Compound; Symmetry; Case; lab value; Method; Result
rock-salt rubidium bromide; -; -; bulk modulus = 13 GPa (NaCl structure, 298 K, adiabatic); LDA; bulk elastic modulus 19 GPa
CdZnSe2; P-4m2; -2% uniaxial strain along [001]; -; Stillinger-Weber (force field); "E(ε) − E(0) 2.019 meV atom⁻¹; longitudinal stress in uniaxial tension (+) or compression (−) -1.274 GPa"
beta-brass (CuZn); Pm-3m; -; volume = 12.77 Å³/atom (diffraction); PBEsol; volume 12.3 A^3/atom
ordered Mg₀.₅Zn₀.₅O; #160; +0.75% equibiaxial strain in (0001); -; PBEsol; "vt (polycrystal) 3.182 km/s; Debye characteristic temperature from elastic data 466.0 K"